Relaxed structures from a DFT study of Cu on Zr's site in HfZrO4 (Cmmm)

They can include metastable forms and reference structures, such as a clean host or a free molecule. Learned potentials proposed many of the starting structures, and made any amorphous part.

A periodic cell (CuHf24O96Zr23, charge -3), relaxed in r2SCAN with forces of up to 0.14 eV/Å left:
144
Lattice="-13.71 0 0 -6.855 -6.8707 9.7154 -6.855 6.8707 9.7154" pbc="T T T"
Hf -13.697 0 0.004
Hf -6.88 0 0.006
Cu -10.546 0.026 1.619
Zr -3.434 0.001 1.619
O -15.811 0 3.245
Hf -13.697 0 3.235
Hf -6.88 0 3.232
O -4.752 0.001 3.247
O -11.733 -0.001 3.363
O -8.822 0 3.389
Zr -10.275 0.001 4.72
Zr -13.717 -3.43 4.858
Zr -6.85 -3.427 4.858
O -10.287 -2.121 4.864
O -3.428 -2.116 4.86
O -13.767 -1.334 4.873
O -6.791 -1.336 4.876
Zr -3.43 0.001 4.855
O -13.766 1.335 4.873
O -6.792 1.337 4.876
O -17.138 2.118 4.861
O -10.287 2.123 4.864
Zr -13.717 3.43 4.858
Zr -6.85 3.428 4.859
Hf -10.284 -3.441 6.448
Hf -10.284 3.443 6.448
Hf -17.139 -3.428 6.506
O -15.056 -3.449 6.486
O -12.366 -3.42 6.469
O -8.201 -3.421 6.469
O -5.511 -3.449 6.485
O -15.791 0.001 6.489
Hf -13.696 0.001 6.473
O -11.642 0.001 6.488
O -8.925 0.001 6.485
Hf -6.867 0.001 6.47
O -4.773 0.001 6.49
Hf -17.139 3.429 6.506
O -12.366 3.421 6.47
O -8.202 3.422 6.469
O -15.056 3.45 6.485
O -5.511 3.45 6.485
Zr -10.284 0.001 8.044
O -13.646 -5.534 8.077
O -6.912 -5.536 8.081
O -10.283 -4.753 8.094
O -17.142 -4.747 8.091
Zr -13.704 -3.443 8.096
Zr -6.862 -3.441 8.096
O -17.139 -2.108 8.097
O -10.283 -2.116 8.093
O -13.713 -1.325 8.101
O -6.853 -1.324 8.1
Zr -17.136 0.002 8.095
O -13.713 1.326 8.101
O -6.854 1.325 8.1
O -17.138 2.11 8.097
O -10.283 2.117 8.093
Zr -13.705 3.444 8.096
Zr -6.862 3.441 8.096
O -17.142 4.749 8.09
O -10.283 4.754 8.094
O -13.646 5.535 8.077
O -6.912 5.537 8.08
O -19.231 -3.434 9.708
O -15.047 -3.441 9.71
O -12.362 -3.423 9.72
Hf -10.283 -3.431 9.707
O -8.205 -3.424 9.72
O -18.491 0.001 9.72
O -15.784 0.001 9.72
Hf -13.704 0.001 9.713
O -11.629 0.001 9.715
O -8.937 0 9.715
Hf -6.861 0 9.712
O -19.232 3.435 9.708
O -15.047 3.443 9.71
O -12.362 3.424 9.72
Hf -10.283 3.433 9.707
O -8.205 3.426 9.72
Hf -17.138 -3.496 9.758
Hf -17.138 3.502 9.759
O -20.604 -5.539 11.335
O -13.67 -5.54 11.335
O -17.161 -4.715 11.334
O -10.284 -4.749 11.335
Zr -20.554 -3.444 11.335
Zr -13.72 -3.446 11.335
O -17.134 -2.098 11.335
O -10.283 -2.112 11.335
O -20.568 -1.324 11.335
O -13.709 -1.324 11.335
Zr -17.138 0.002 11.335
Zr -10.281 0.001 11.335
O -20.568 1.324 11.335
O -13.709 1.325 11.335
O -17.134 2.101 11.335
O -10.282 2.113 11.335
Zr -20.554 3.445 11.335
Zr -13.721 3.447 11.335
O -17.162 4.717 11.335
O -10.284 4.75 11.335
O -20.604 5.54 11.335
O -13.669 5.541 11.335
Hf -17.138 -3.497 12.912
O -21.915 -3.424 12.949
O -12.362 -3.423 12.949
O -18.491 0.001 12.949
O -15.784 0.001 12.949
O -21.915 3.426 12.949
O -12.362 3.423 12.949
Hf -17.138 3.502 12.91
O -19.231 -3.434 12.962
O -15.047 -3.441 12.96
Hf -10.283 -3.432 12.963
O -22.646 0.001 12.955
Hf -20.571 0 12.957
Hf -13.704 0.001 12.956
O -11.628 0.001 12.955
O -19.231 3.435 12.962
O -15.047 3.443 12.96
Hf -10.283 3.433 12.963
O -23.993 -2.116 14.577
O -17.138 -2.108 14.573
O -20.563 -1.325 14.57
O -13.713 -1.325 14.569
Zr -23.993 0 14.626
Zr -17.136 0.002 14.574
O -20.564 1.326 14.57
O -13.714 1.326 14.569
O -23.992 2.117 14.577
O -17.138 2.11 14.573
O -22.634 0.001 16.185
Hf -20.576 0.001 16.2
O -18.483 0.001 16.178
O -15.791 0.001 16.18
Hf -13.696 0.001 16.197
O -11.642 0.001 16.181
Zr -17.14 0.001 17.814
Zr -23.985 0.001 17.95
O -25.443 -0.001 19.307
O -22.531 0 19.28
O -18.462 0.001 19.422
O -15.811 0 19.424

A periodic cell (CuHf24O96Zr23, charge -1, atomic moments summing to 1.9 μB), relaxed in r2SCAN:
144
Lattice="-13.71 0 0 -6.855 -6.8707 9.7154 -6.855 6.8707 9.7154" pbc="T T T"
Hf -13.674 0 0.017
Hf -6.89 0 0.017
O -4.777 0 -0.001
O -2.077 0 0
O -11.622 0 0.057
O -8.941 0 0.056
Cu -10.281 0.001 1.619
Zr -3.427 0 1.619
O -15.787 0 3.239
Hf -13.675 0 3.221
O -11.623 0.001 3.183
O -8.943 0.001 3.182
Hf -6.891 0 3.221
O -4.778 0 3.239
O -13.703 -1.324 4.849
O -6.863 -1.323 4.849
Zr -10.283 0 4.756
Zr -3.428 0 4.846
O -13.703 1.324 4.849
O -6.863 1.324 4.849
O -10.283 -2.108 4.862
O -3.428 -2.115 4.858
O -10.282 2.109 4.862
O -3.427 2.115 4.858
O -11.628 0 6.446
O -8.937 0 6.447
Hf -17.137 -3.426 6.489
O -15.055 -3.43 6.477
O -12.365 -3.44 6.476
Hf -10.283 -3.444 6.464
O -8.2 -3.44 6.476
O -5.51 -3.43 6.477
O -15.79 0 6.478
Hf -13.7 0 6.468
Hf -6.866 0 6.468
O -4.775 0 6.477
Hf -17.137 3.426 6.49
O -15.055 3.431 6.477
O -12.365 3.44 6.476
Hf -10.282 3.445 6.464
O -8.2 3.441 6.476
O -5.51 3.43 6.477
O -13.718 -5.547 8.105
O -6.847 -5.547 8.105
O -17.137 -4.762 8.092
O -10.282 -4.756 8.096
Zr -13.711 -3.435 8.098
Zr -6.854 -3.435 8.098
O -17.138 -2.119 8.11
O -10.283 -2.114 8.088
O -13.705 -1.322 8.092
O -6.86 -1.322 8.092
Zr -17.138 0 8.098
Zr -10.283 0 8.052
O -13.705 1.322 8.092
O -6.86 1.322 8.092
O -17.137 2.119 8.11
O -10.282 2.114 8.088
Zr -13.711 3.435 8.098
Zr -6.854 3.435 8.098
O -17.138 4.762 8.092
O -10.283 4.756 8.096
O -13.718 5.547 8.105
O -6.846 5.547 8.105
Hf -17.137 -3.492 9.736
O -19.223 -3.436 9.716
O -15.052 -3.436 9.715
O -12.362 -3.427 9.714
Hf -10.283 -3.432 9.712
O -8.203 -3.427 9.714
O -18.487 0 9.722
O -15.788 0 9.721
Hf -13.702 0 9.713
O -11.624 0 9.704
O -8.941 0 9.704
Hf -6.863 0 9.713
O -19.223 3.436 9.716
O -15.052 3.437 9.715
O -12.362 3.427 9.714
Hf -10.283 3.432 9.712
O -8.203 3.427 9.714
Hf -17.137 3.492 9.736
O -20.593 -5.541 11.335
O -13.682 -5.541 11.335
O -17.137 -4.807 11.335
O -10.282 -4.753 11.335
Zr -20.564 -3.436 11.335
Zr -13.711 -3.436 11.335
O -17.138 -2.136 11.335
O -10.283 -2.11 11.335
O -20.574 -1.321 11.335
O -13.701 -1.321 11.335
Zr -17.137 0 11.335
Zr -10.282 0 11.334
O -20.574 1.322 11.335
O -13.701 1.322 11.335
O -17.137 2.137 11.335
O -10.282 2.11 11.334
Zr -20.564 3.436 11.335
Zr -13.711 3.436 11.335
O -17.137 4.807 11.335
O -10.283 4.753 11.335
O -20.592 5.541 11.335
O -13.682 5.541 11.335
Hf -17.137 -3.492 12.933
O -18.487 0 12.948
O -15.788 0 12.948
Hf -17.137 3.493 12.933
O -21.913 -3.427 12.955
O -19.223 -3.436 12.954
O -15.052 -3.436 12.953
O -12.362 -3.427 12.955
Hf -10.283 -3.432 12.957
O -22.651 0 12.965
Hf -20.573 0 12.956
Hf -13.702 0 12.956
O -11.624 0 12.965
O -21.913 3.427 12.955
O -19.223 3.436 12.954
O -15.052 3.437 12.953
O -12.362 3.427 12.955
Hf -10.283 3.432 12.957
Zr -20.564 -3.435 14.571
Zr -13.711 -3.435 14.571
O -23.993 -2.114 14.581
O -17.138 -2.119 14.559
O -20.57 -1.322 14.577
O -13.704 -1.322 14.577
Zr -23.992 0 14.617
Zr -17.137 0 14.572
O -20.57 1.322 14.577
O -13.705 1.322 14.577
O -23.992 2.114 14.581
O -17.137 2.119 14.559
Zr -20.564 3.435 14.571
Zr -13.711 3.435 14.571
O -22.647 0 16.223
Hf -20.575 0 16.202
O -18.485 0 16.192
O -15.79 0 16.192
Hf -13.699 0 16.202
O -11.628 0 16.223
Zr -17.137 0 17.823
Zr -23.992 0 17.913

A periodic cell (CuHf24O96Zr23, charge +1), relaxed in r2SCAN with forces of up to 0.11 eV/Å left:
144
Lattice="-13.71 0 0 -6.855 -6.8707 9.7154 -6.855 6.8707 9.7154" pbc="T T T"
Hf -13.701 -0.001 0.027
Hf -6.864 -0.001 0.026
O -4.783 0 -0.001
O -11.558 -0.007 0.149
O -8.995 -0.008 0.134
Cu -10.282 -0.003 1.619
Zr -3.428 -0.001 1.619
O -11.57 0.001 3.103
O -9.007 0 3.089
O -15.783 -0.002 3.239
Hf -13.702 -0.002 3.211
Hf -6.864 -0.002 3.211
O -4.787 0 3.238
O -13.666 -1.319 4.834
O -6.904 -1.318 4.833
Zr -10.284 0 4.798
O -13.663 1.317 4.833
O -6.909 1.316 4.832
O -10.281 -2.103 4.859
O -3.429 -2.113 4.855
Zr -3.429 -0.001 4.861
O -10.28 2.103 4.859
O -3.427 2.111 4.853
O -11.62 0 6.439
O -8.947 -0.001 6.443
O -12.363 -3.452 6.48
O -8.201 -3.453 6.481
Hf -17.138 -3.431 6.473
O -15.057 -3.421 6.474
Hf -10.282 -3.443 6.481
O -5.508 -3.42 6.473
O -15.788 -0.001 6.47
Hf -13.696 0 6.465
Hf -6.873 0 6.464
O -4.78 0.001 6.47
Hf -17.138 3.427 6.472
O -15.057 3.417 6.473
O -12.363 3.45 6.48
Hf -10.282 3.441 6.481
O -5.509 3.414 6.472
O -8.202 3.453 6.481
O -13.756 -5.554 8.12
O -6.803 -5.555 8.122
O -17.14 -4.77 8.095
O -10.282 -4.76 8.098
Zr -13.713 -3.431 8.098
Zr -6.851 -3.431 8.098
O -17.138 -2.122 8.106
O -10.284 -2.112 8.091
O -13.701 -1.32 8.086
O -6.863 -1.321 8.086
Zr -17.139 -0.002 8.099
Zr -10.283 -0.001 8.074
O -13.701 1.319 8.087
O -6.865 1.32 8.087
O -17.138 2.12 8.108
O -10.283 2.111 8.092
Zr -13.713 3.429 8.099
Zr -6.851 3.43 8.099
O -17.141 4.766 8.093
O -10.283 4.758 8.098
O -13.756 5.552 8.12
O -6.802 5.552 8.121
Hf -17.137 -3.476 9.713
O -19.219 -3.424 9.717
O -15.056 -3.425 9.715
O -12.363 -3.431 9.712
Hf -10.282 -3.433 9.716
O -8.201 -3.43 9.711
O -18.483 0 9.72
O -15.793 -0.002 9.719
Hf -13.701 -0.001 9.712
O -11.626 0 9.707
O -8.94 -0.002 9.706
Hf -6.864 -0.001 9.711
O -19.22 3.423 9.717
O -15.056 3.424 9.715
O -12.364 3.427 9.712
Hf -10.283 3.432 9.717
O -8.201 3.429 9.712
Hf -17.138 3.474 9.713
O -8.923 6.868 9.715
O -20.589 -5.543 11.335
O -13.688 -5.543 11.334
O -17.139 -4.836 11.333
O -10.281 -4.761 11.333
Zr -20.564 -3.43 11.334
Zr -13.71 -3.429 11.334
O -17.137 -2.153 11.334
O -10.283 -2.112 11.334
O -20.573 -1.321 11.334
O -13.7 -1.321 11.335
Zr -17.137 -0.001 11.334
Zr -10.282 -0.001 11.335
O -20.575 1.319 11.335
O -13.701 1.319 11.335
O -10.282 2.11 11.334
O -17.138 2.153 11.335
Zr -20.564 3.428 11.335
Zr -13.711 3.428 11.335
O -17.136 4.835 11.336
O -10.284 4.759 11.335
O -20.589 5.541 11.336
O -13.684 5.541 11.334
O -18.482 0 12.95
O -15.792 -0.002 12.949
Hf -17.137 -3.478 12.954
O -21.912 -3.43 12.957
O -19.218 -3.425 12.953
O -15.056 -3.424 12.952
O -12.363 -3.432 12.957
Hf -10.282 -3.433 12.951
O -22.648 -0.002 12.963
Hf -20.574 -0.001 12.957
Hf -13.7 -0.001 12.959
O -11.626 0 12.963
O -21.912 3.429 12.957
O -19.22 3.424 12.954
O -15.055 3.424 12.953
O -12.364 3.428 12.957
Hf -10.283 3.43 12.952
Hf -17.137 3.473 12.958
Zr -20.561 -3.431 14.57
Zr -13.714 -3.432 14.57
O -23.992 -2.113 14.577
O -17.137 -2.122 14.562
O -20.573 -1.322 14.582
O -13.7 -1.322 14.582
Zr -23.992 -0.001 14.595
Zr -17.136 -0.002 14.57
O -20.575 1.319 14.583
O -13.701 1.319 14.583
O -23.991 2.11 14.577
O -17.136 2.12 14.562
Zr -20.562 3.43 14.571
Zr -13.714 3.43 14.571
O -22.654 -0.002 16.23
Hf -20.579 -0.001 16.204
O -18.487 0 16.198
O -15.785 -0.002 16.199
Hf -13.692 -0.001 16.205
O -11.618 -0.001 16.225
Zr -17.136 -0.001 17.808
Zr -23.992 -0.001 17.869

A periodic cell (CuHf24O96Zr23, charge +3), relaxed in r2SCAN:
144
Lattice="-13.71 0 0 -6.855 -6.8707 9.7154 -6.855 6.8707 9.7154" pbc="T T T"
Hf -6.854 0.011 0.024
Zr -3.488 -0.028 1.647
Cu -10.191 0.187 1.681
O -8.976 -0.043 3.11
O -15.77 -0.007 3.217
Hf -13.68 0.001 3.21
Hf -6.845 -0.006 3.219
O -11.558 0.061 3.163
O -4.777 -0.031 3.263
O -10.273 -2.175 4.842
O -13.653 -1.324 4.827
O -6.906 -1.332 4.833
Zr -10.278 -0.051 4.821
O -13.672 1.31 4.841
O -6.882 1.306 4.843
O -3.412 2.086 4.836
Zr -6.844 3.427 4.85
O -17.118 -2.144 4.863
Zr -17.092 -0.034 4.865
O -10.255 2.065 4.867
Zr -13.698 3.43 4.851
O -11.603 -0.031 6.445
Hf -17.134 3.425 6.405
Hf -17.133 -3.484 6.459
O -15.049 -3.453 6.472
O -8.19 -3.468 6.495
O -12.346 -3.446 6.477
O -5.502 -3.443 6.461
O -15.767 -0.031 6.475
Hf -13.681 -0.007 6.471
O -8.931 -0.035 6.451
Hf -6.848 -0.017 6.466
O -4.757 -0.034 6.463
O -15.051 3.416 6.465
O -12.357 3.437 6.489
Hf -10.274 3.386 6.498
O -8.193 3.438 6.48
O -5.5 3.412 6.472
Hf -10.269 -3.419 6.556
O -17.124 2.073 8.045
O -13.721 -5.56 8.09
O -17.162 -4.824 8.118
O -10.274 -4.783 8.107
Zr -6.827 -3.45 8.105
Zr -13.693 -3.435 8.099
O -17.119 -2.161 8.092
O -10.268 -2.124 8.124
O -13.693 -1.326 8.089
O -6.833 -1.342 8.09
Zr -17.127 -0.077 8.083
Zr -10.265 -0.008 8.081
O -13.704 1.32 8.089
O -6.846 1.304 8.087
O -10.269 2.09 8.104
Zr -13.711 3.429 8.091
Zr -6.859 3.406 8.085
O -17.109 4.738 8.055
O -10.278 4.736 8.097
O -6.775 5.534 8.141
O -13.773 5.556 8.108
O -6.759 -5.59 8.158
Hf -17.131 3.313 9.568
Hf -17.112 -3.462 9.703
Hf -10.268 -3.461 9.739
O -8.181 -3.464 9.714
O -19.19 -3.434 9.717
O -15.041 -3.445 9.711
O -12.349 -3.447 9.713
Hf -20.553 -0.022 9.709
O -18.459 0.001 9.711
O -15.788 0.003 9.714
Hf -13.689 -0.004 9.713
O -11.612 -0.009 9.705
O -8.917 -0.016 9.7
O -19.198 3.393 9.708
O -12.37 3.424 9.709
Hf -10.283 3.42 9.724
O -8.192 3.43 9.715
O -15.085 3.476 9.734
O -8.967 6.839 9.724
Hf -7.016 6.83 9.742
O -11.634 6.857 9.707
O -15.809 -6.791 9.821
O -18.292 6.406 10.038
O -17.752 5.322 10.734
O -20.513 -5.573 11.291
O -13.672 -5.548 11.345
O -17.132 -4.816 11.33
O -10.28 -4.791 11.332
Zr -20.538 -3.438 11.332
Zr -13.693 -3.428 11.334
O -17.122 -2.152 11.343
O -10.263 -2.129 11.332
O -20.535 -1.334 11.334
O -13.701 -1.323 11.335
Zr -17.129 -0.025 11.326
Zr -10.254 -0.016 11.31
O -20.549 1.306 11.329
O -13.704 1.32 11.334
O -10.272 2.096 11.333
O -17.126 2.212 11.324
Zr -20.564 3.407 11.339
Zr -13.702 3.428 11.335
O -10.287 4.742 11.34
O -20.594 5.524 11.337
O -13.678 5.542 11.328
O -21.891 -3.461 12.944
Hf -10.266 -3.463 12.932
O -15.777 0.017 12.945
O -11.613 -0.009 12.936
O -19.178 3.438 12.944
Hf -10.279 3.411 12.949
O -15.096 3.451 12.935
O -19.198 -3.452 12.957
Hf -17.123 -3.497 12.974
O -15.046 -3.445 12.951
O -12.35 -3.443 12.955
O -22.63 -0.011 12.954
Hf -20.548 -0.01 12.953
O -18.443 0.019 12.964
Hf -13.688 -0.006 12.952
O -21.898 3.409 12.957
O -12.369 3.42 12.962
Hf -17.14 3.208 13.138
O -10.271 -2.126 14.547
Zr -10.3 -0.017 14.532
O -17.117 -2.168 14.571
O -20.538 -1.331 14.568
O -13.677 -1.325 14.585
Zr -17.073 -0.116 14.577
O -20.532 1.317 14.571
O -13.686 1.308 14.591
O -10.279 2.083 14.568
Zr -20.559 3.429 14.578
Zr -13.713 3.423 14.578
O -17.114 2.03 14.667
O -22.602 -0.017 16.157
Hf -20.507 -0.005 16.178
O -18.455 -0.049 16.179
O -15.749 -0.044 16.224
Hf -13.646 -0.012 16.211
O -11.558 -0.024 16.246
Zr -23.787 -0.041 17.751
Zr -17.16 -0.027 17.794

A periodic cell (CuHf24O96Zr23, charge -2, atomic moments summing to 1 μB), relaxed in r2SCAN:
144
Lattice="-13.71 0 0 -6.855 -6.8707 9.7154 -6.855 6.8707 9.7154" pbc="T T T"
Hf -6.925 0 0.029
O -4.794 0 0.005
O -8.957 0 0.069
Cu -10.287 0.001 1.614
Zr -3.428 0 1.619
O -15.771 0 3.233
Hf -13.641 0 3.209
O -11.608 0.001 3.165
Hf -6.87 0 3.244
O -4.75 0 3.246
O -8.848 0 3.345
Zr -10.27 0 4.736
O -13.691 -1.324 4.845
Zr -17.115 0 4.842
O -13.692 1.324 4.845
Zr -6.849 -3.433 4.857
O -17.132 -2.117 4.858
O -10.299 -2.116 4.859
O -6.804 -1.333 4.872
O -6.805 1.334 4.872
O -17.132 2.117 4.858
O -10.299 2.116 4.859
Zr -6.849 3.433 4.857
Hf -17.137 -3.428 6.498
O -15.052 -3.429 6.475
O -12.368 -3.442 6.479
Hf -10.284 -3.443 6.455
O -8.202 -3.425 6.469
O -5.509 -3.446 6.485
O -15.775 0 6.478
Hf -13.685 0 6.465
O -11.625 0.001 6.464
O -8.922 0 6.457
Hf -6.852 0 6.473
O -4.759 0 6.48
Hf -17.137 3.428 6.498
O -15.052 3.429 6.475
O -12.368 3.442 6.479
Hf -10.284 3.443 6.456
O -8.202 3.426 6.469
O -5.509 3.446 6.486
Zr -10.274 0 8.044
O -13.729 -5.547 8.109
O -6.905 -5.537 8.083
O -17.123 -4.754 8.094
O -10.289 -4.753 8.096
Zr -13.714 -3.436 8.1
Zr -6.862 -3.437 8.097
O -17.135 -2.111 8.1
O -10.281 -2.116 8.09
O -13.702 -1.323 8.092
O -6.855 -1.322 8.098
Zr -17.13 0 8.096
O -13.703 1.323 8.092
O -6.855 1.323 8.098
O -17.134 2.112 8.1
O -10.281 2.116 8.09
Zr -13.714 3.436 8.1
Zr -6.862 3.438 8.097
O -17.123 4.755 8.095
O -10.289 4.754 8.096
O -13.729 5.547 8.109
O -6.905 5.538 8.083
Hf -17.139 -3.489 9.749
O -19.227 -3.435 9.709
O -15.05 -3.428 9.717
O -12.364 -3.428 9.716
Hf -10.285 -3.433 9.711
O -8.207 -3.424 9.717
O -18.487 0 9.717
O -15.781 0 9.721
Hf -13.7 0 9.712
O -11.621 0 9.705
O -8.938 0 9.708
Hf -6.859 0 9.716
O -19.227 3.435 9.709
O -15.05 3.429 9.717
O -12.364 3.428 9.716
Hf -10.285 3.434 9.712
O -8.207 3.425 9.717
Hf -17.139 3.489 9.749
O -20.592 -5.539 11.325
O -13.685 -5.54 11.344
O -10.282 -4.751 11.334
O -17.137 -4.736 11.334
Zr -20.561 -3.439 11.332
Zr -13.715 -3.439 11.337
O -17.138 -2.11 11.335
O -10.283 -2.109 11.335
O -20.574 -1.322 11.336
O -13.702 -1.322 11.333
Zr -17.138 0 11.335
Zr -10.283 0 11.334
O -20.574 1.322 11.336
O -13.703 1.323 11.334
O -17.137 2.11 11.335
O -10.283 2.11 11.335
Zr -20.561 3.439 11.332
Zr -13.716 3.44 11.337
O -17.137 4.737 11.334
O -10.283 4.752 11.335
O -20.591 5.54 11.325
O -13.685 5.54 11.344
Hf -17.136 -3.489 12.92
O -18.494 0 12.948
Hf -17.136 3.49 12.92
O -21.912 -3.427 12.953
O -19.225 -3.428 12.952
O -15.048 -3.435 12.961
O -12.359 -3.424 12.952
Hf -10.281 -3.433 12.958
O -22.654 0 12.964
Hf -20.575 0 12.957
O -15.789 0 12.953
Hf -13.707 0 12.954
O -11.627 0 12.96
O -21.912 3.428 12.953
O -19.226 3.428 12.952
O -15.048 3.436 12.961
O -12.359 3.424 12.952
Hf -10.281 3.434 12.958
Zr -20.561 -3.436 14.57
O -23.995 -2.116 14.579
O -17.142 -2.111 14.57
O -20.573 -1.323 14.577
O -13.711 -1.322 14.572
Zr -24.002 0 14.624
Zr -17.145 0 14.573
O -20.574 1.323 14.577
O -13.711 1.322 14.572
O -23.995 2.116 14.579
O -17.141 2.112 14.57
Zr -20.561 3.436 14.57
O -22.651 0 16.205
Hf -20.59 0 16.205
O -18.501 0 16.191
O -15.807 0 16.19
Hf -13.714 0 16.197
O -11.643 0 16.211
Zr -17.161 0 17.827
Zr -24.007 0 17.931
O -25.426 0 19.329
Hf -27.405 0 19.425
O -15.815 0 19.423

A periodic cell (CuHf24O96Zr23, atomic moments summing to 2.8 μB), relaxed in r2SCAN with forces of up to 0.13 eV/Å left:
144
Lattice="-13.71 0 0 -6.855 -6.8707 9.7154 -6.855 6.8707 9.7154" pbc="T T T"
Hf -13.68 0 0.015
Hf -6.883 0 0.016
O -4.774 0.001 -0.001
O -2.08 -0.001 -0.001
O -11.624 0.001 0.067
O -8.94 -0.001 0.066
Cu -10.282 0.001 1.619
Zr -3.427 0 1.619
O -15.79 0 3.239
Hf -13.681 0 3.222
O -11.625 0.001 3.172
O -8.941 0 3.171
Hf -6.884 0 3.223
O -4.774 0.001 3.239
Zr -10.281 0 4.756
Zr -3.428 0 4.848
O -10.283 -2.109 4.859
O -3.428 -2.113 4.857
O -13.699 -1.325 4.851
O -6.864 -1.324 4.851
O -13.7 1.326 4.851
O -6.866 1.325 4.851
O -10.282 2.109 4.859
O -3.427 2.113 4.857
O -11.626 0.001 6.442
O -8.94 -0.001 6.442
Hf -17.138 -3.426 6.484
O -15.056 -3.428 6.479
O -12.364 -3.443 6.475
Hf -10.282 -3.445 6.47
O -8.201 -3.44 6.475
O -5.509 -3.431 6.479
O -15.786 -0.001 6.474
Hf -13.698 0 6.469
Hf -6.867 0 6.469
O -4.778 0.001 6.475
Hf -17.137 3.426 6.484
O -15.056 3.429 6.479
O -12.364 3.442 6.475
Hf -10.282 3.445 6.47
O -8.201 3.443 6.475
O -5.509 3.429 6.479
O -13.721 -5.546 8.103
O -6.845 -5.547 8.103
O -17.136 -4.761 8.095
O -10.281 -4.758 8.097
Zr -13.709 -3.433 8.096
Zr -6.856 -3.434 8.097
O -17.138 -2.118 8.108
O -10.283 -2.112 8.086
O -13.705 -1.322 8.092
O -6.858 -1.322 8.092
Zr -17.137 0 8.092
Zr -10.283 0 8.059
O -13.706 1.322 8.093
O -6.86 1.322 8.093
O -17.137 2.118 8.108
O -10.282 2.113 8.086
Zr -13.709 3.433 8.097
Zr -6.856 3.434 8.097
O -17.138 4.762 8.095
O -10.283 4.758 8.097
O -13.72 5.546 8.103
O -6.843 5.546 8.102
Hf -17.138 -3.484 9.734
O -19.223 -3.435 9.716
O -15.052 -3.433 9.716
O -12.363 -3.427 9.713
Hf -10.282 -3.429 9.712
O -8.202 -3.426 9.713
O -18.485 0.001 9.718
O -15.79 -0.001 9.718
Hf -13.702 0 9.713
O -11.625 0.001 9.705
O -8.94 -0.001 9.704
Hf -6.863 0 9.712
O -19.223 3.433 9.716
O -15.052 3.434 9.715
O -12.363 3.426 9.712
Hf -10.283 3.43 9.711
O -8.202 3.427 9.713
Hf -17.137 3.485 9.734
O -20.595 -5.541 11.335
O -13.681 -5.54 11.335
O -17.136 -4.815 11.334
O -10.282 -4.751 11.335
Zr -20.567 -3.434 11.334
Zr -13.708 -3.434 11.334
O -17.138 -2.135 11.335
O -10.283 -2.11 11.335
O -20.571 -1.321 11.334
O -13.703 -1.321 11.334
Zr -17.137 0 11.335
Zr -10.282 0 11.334
O -20.572 1.321 11.334
O -13.704 1.321 11.335
O -17.137 2.135 11.334
O -10.282 2.11 11.334
Zr -20.567 3.434 11.335
Zr -13.708 3.434 11.335
O -17.138 4.815 11.335
O -10.283 4.751 11.335
O -20.594 5.54 11.335
O -13.679 5.541 11.334
Hf -17.138 -3.485 12.935
Hf -17.137 3.485 12.935
O -21.912 -3.426 12.957
O -19.222 -3.434 12.954
O -15.053 -3.433 12.954
O -12.363 -3.427 12.956
Hf -10.282 -3.429 12.958
O -22.649 -0.001 12.964
Hf -20.572 0 12.956
O -18.485 0.001 12.951
O -15.79 -0.001 12.951
Hf -13.703 0 12.957
O -11.625 0.001 12.964
O -21.912 3.427 12.957
O -19.223 3.433 12.954
O -15.052 3.435 12.954
O -12.363 3.426 12.956
Hf -10.283 3.429 12.958
Zr -20.566 -3.433 14.573
Zr -13.709 -3.434 14.572
O -23.993 -2.112 14.583
O -17.138 -2.118 14.562
O -20.569 -1.322 14.576
O -13.705 -1.322 14.576
Zr -23.992 0 14.609
Zr -17.138 0 14.577
O -20.57 1.322 14.576
O -13.707 1.322 14.577
O -23.991 2.112 14.583
O -17.137 2.118 14.561
Zr -20.566 3.434 14.573
Zr -13.709 3.434 14.573
O -22.649 -0.001 16.227
Hf -20.578 0 16.2
O -18.489 0.001 16.195
O -15.786 -0.001 16.194
Hf -13.698 0 16.2
O -11.625 0.001 16.226
Zr -17.137 0 17.821
Zr -23.994 0.001 17.913
